hexagonal titanium(IV) sulfide (TiS2) (P63/mmc, #194), sheet, 2-layer slab by DFT-LDA -> cleavage energy 0.32 J/m²
(010) monoclinic Pt2GeSi surface (P21/m, #11), slab thickness = 5.5 Å by DFT-LDA -> density of states within about 0.2 eV of the Fermi level 0.492 states/eV per atom
(100) tetragonal LaCu2Si2 surface (I4/mmm, #139), slab thickness = 8.2 Å by DFT (r2SCAN) (remark: doubtful: it includes the strain energy of another functional's geometry) -> surface energy 1.54 J/m²
(10-10) hexagonal close-packed nickel surface, slab thickness = 4.3 Å by EAM (force field) -> surface energy 1.72 J/m²; vs measured: Ni (Fm-3m): mean surface energy = 1.81 J/m² (at the melting point)
LaPtIn (P-62m), (10-10) surface, 13.4 Å film by DFT (PBE) -> work function 2.93 eV
rhombohedral MgZnO2 (R-3m, #166), neutral vacancy on the oxygen sublattice, periodic cell with 52 atoms by DFT (PBEsol) -> mean outward shift of the defect site's first shell of neighbours -0.056 Å, largest shift of a host atom 0.200 Å
Ga3P2As (P3m1) by DFT (PBEsol) -> calculated widest gap near the Fermi level 1.186 eV, calculated gap between filled and empty levels 1.186 eV
CuAu-type NiPt, neutral vacancy on the platinum sublattice, Pt-rich environment, 32 atoms per supercell by PET-OMat-S (machine-learned potential) -> formation energy 1.69 eV
YScIn2N4 (Pmm2) by hybrid DFT (HSE06) -> calculated band gap 2.57 eV
ThCr2Si2-type BaNi2As2 by DFT (PBEsol) -> lattice constant a 4.086 Å, lattice constant c 11.64 Å, density 6.910 g/cm³, mean distance to the nearest neighbour 2.546 Å, shortest distance between two atoms 2.334 Å; vs measured: a = 4.144, c = 11.633 Å (powder XRD)
(010) monoclinic Pd2GeSi surface (P21/m, #11), slab thickness = 6.9 Å by DFT (PBEsol) -> work function 4.58 eV
Ca2PI (R-3m), (11-20) surface, 17.2 Å film by PBE0@PBE -> electron affinity 1.66 eV
PdSeS (P21/c), neutral Pd-on-Se antisite, 24-atom cell, from the pure elements by rVV10 -> formation energy 1.18 eV
orthorhombic Pb3SSeTe (Imm2, #44) by DFT (PBE) -> hole mass (harmonic mean over directions) 0.130 m_e
rhombohedral HfTaC2 (R-3m, #166), scandium on the tantalum site, with 25% scandium by SCAN -> density of states within about 0.4 eV of the Fermi level 0.191 states/eV per atom
KHg2 (Imma) by r²SCAN+SOC -> density of states within about 0.2 eV of the Fermi level 0.536 states/eV per atom